First-principles data

PET-OMat-S (machine-learned potential) gives PbZr2 (I4/mcm, No. 140) (remark: without LO-TO splitting) a highest zone-center phonon frequency of 218 cm⁻¹.
PET-MAD-S 1.6+D3(BJ) (machine-learned potential) predicts that CuFr4Br3 (Cmmm, No. 65) (remark: doubtful: it relaxed to a cell whose proportions differ from the given one's by over 8%; without LO-TO splitting) has a highest zone-center phonon frequency of 84 cm⁻¹.
MACE-MPA-0 (machine-learned potential) gives Rh4CoNiAl6 (C2/m) (remark: without LO-TO splitting) a highest zone-center phonon frequency of 338 cm⁻¹.
SevenNet-l3i5 (machine-learned potential) predicts that Al2Cu2NiPtTi2 (P-4m2, No. 115) (remark: without LO-TO splitting) has a highest zone-center phonon frequency of 278 cm⁻¹.
EAM (force field) predicts that FeMoTi6 (I4/mmm, No. 139) (remark: without LO-TO splitting) has a highest zone-center phonon frequency of 288 cm⁻¹.
HSE predicts that GaHg3Sr4 (Pmm2, No. 25) (remark: without LO-TO splitting) has a highest zone-center phonon frequency of 132 cm⁻¹.
r²SCAN+D3(BJ) gives C5H4N2O2 (P2_1/m, No. 11) (at a pressure of 2 GPa) (remark: without LO-TO splitting) a highest zone-center phonon frequency of 3296 cm⁻¹.
PET-OMat-S (machine-learned potential) predicts that V5Ti4 (I4/mmm, No. 139) (remark: without LO-TO splitting) has a highest zone-center phonon frequency of 265 cm⁻¹.
PET-OMat-S (machine-learned potential) predicts that Y3ScGeBiSe2 (Pm, No. 6) (remark: without LO-TO splitting) has a highest zone-center phonon frequency of 216 cm⁻¹.
GGA-PBEsol gives AlNi12Si3 (P4/mmm, No. 123) (remark: without LO-TO splitting) a highest zone-center phonon frequency of 347 cm⁻¹.
BEEF-vdW predicts that Al2CuNi (P4/mmm, No. 123) (remark: without LO-TO splitting) has a highest zone-center phonon frequency of 336 cm⁻¹.
MACE-MPA-0 (machine-learned potential) gives Sr4Ni3Sb (Pmm2) (remark: without LO-TO splitting) a highest zone-center phonon frequency of 186 cm⁻¹.
r²SCAN predicts that gamma-lithium phosphate ((010)-plane biaxial strain: +3%) (remark: without LO-TO splitting) has a highest zone-center phonon frequency of 1136 cm⁻¹. As measured, unstrained Li3PO4 (Pnma) has a highest zone-centre phonon of 1153 cm⁻¹ (powder, infrared absorption).
HSE predicts that GaRh2YSi (P4/nmm, No. 129) (remark: without LO-TO splitting) has a highest zone-center phonon frequency of 433 cm⁻¹.
HSE06+D3 gives C2H6Zn (P2_1/c, No. 14) (at a pressure of 6 GPa) (remark: without LO-TO splitting) a highest zone-center phonon frequency of 3188 cm⁻¹.
PET-OMat-S (machine-learned potential) predicts that ordered Hg0.6Zn0.4Te (Cm, No. 8) (remark: without LO-TO splitting) has a highest zone-center phonon frequency of 165 cm⁻¹.
SevenNet-0 (machine-learned potential) gives GeSi7 (P-4m2) (remark: without LO-TO splitting) a highest zone-center phonon frequency of 405 cm⁻¹.
GGA-PBEsol gives ordered Ga0.25Al0.75As (R3m, No. 160) (-3% equibiaxial strain in (0001), other strain components zero) (remark: without LO-TO splitting) a highest zone-center phonon frequency of 400 cm⁻¹.
SevenNet-l3i5 (machine-learned potential) predicts that CuPt5 (Cmmm, No. 65) (remark: without LO-TO splitting) has a highest zone-center phonon frequency of 160 cm⁻¹.
r²SCAN gives SnCo2Ti (P4/mmm, No. 123) (+1% equibiaxial strain in (001), other strain components zero) (remark: without LO-TO splitting) a highest zone-center phonon frequency of 305 cm⁻¹.
rVV10 predicts that C18H14O2Se2 (P-1, No. 2) (remark: without LO-TO splitting) has a highest zone-center phonon frequency of 3104 cm⁻¹.
SevenNet-0 (machine-learned potential) gives Be4NaAs2P (C2/m, No. 12) (remark: without LO-TO splitting) a highest zone-center phonon frequency of 555 cm⁻¹.
vdW-DF-C09 gives InCuIrZr (F-43m, No. 216) (remark: without LO-TO splitting) a highest zone-center phonon frequency of 194 cm⁻¹.
MACE-MPA-0 (machine-learned potential) predicts that InCo2Y (P6_3/mmc, No. 194) (remark: without LO-TO splitting) has a highest zone-center phonon frequency of 181 cm⁻¹.